DFT results

With WC, we obtain for Ru2NiAl intermetallic in Fm-3m, no. 225 a near-Fermi-level density of states (DOS, window half-width ≈ 0.2 eV) of 1.139 states/eV per atom and an avg. Fermi velocity v_F of 2.738 10⁵ m/s.
With DFT (LDA), we obtain for TiLiAu intermetallic in I4mm, no. 107 (remark: not the ground state) a near-Fermi-level density of states (DOS, window half-width ≈ 0.2 eV) of 0.990 states/eV per atom, an avg. Fermi velocity v_F of 1.349 10⁵ m/s and a largest single-site spin moment (m_max) of 0.001 μB.
With HISS, we obtain for NiPt in P2/m a near-Fermi-level density of states (DOS, window half-width ≈ 0.4 eV) of 0.304 states/eV per atom, a near-E_F spin polarization of -19.06 % and a largest single-site spin moment (m_max) of 1.331 μB. Measurements on Ni0.5Pt0.5 (alloy, Fm-3m) find an ordered moment of 0.28 μB (for Ni, magnetic diffuse neutron scattering).
Calculations on InGa4P2N2Sb in Cm, no. 8 (external pressure of 7.5 GPa) with BLYP yield a cell volume per atom of 18.8 Å^3/atom.